Simulation summary

## matlockite-type PbFBr
GGA-PBEsol results
volume per atom: 22 Å³ per atom
observed: volume = 22.10 Å³/atom (diffraction)

## AlSb (F-43m)
SCAN results
volume per atom: 29 Å³ per atom
observed: volume = 28.86 Å³/atom (diffraction)

## platinum germanide Pt₃Ge₂ (Cmcm, no. 63)
GGA-PBE results
volume per atom: 17 Å³ per atom
observed: Pt3Ge2 (Pnma): volume = 15.83 Å³/atom (diffraction)

## titanium vanadium silicide Ti₃V₂Si₃ (P6₃/mcm, no. 193)
r²SCAN results
volume per atom: 14 Å³ per atom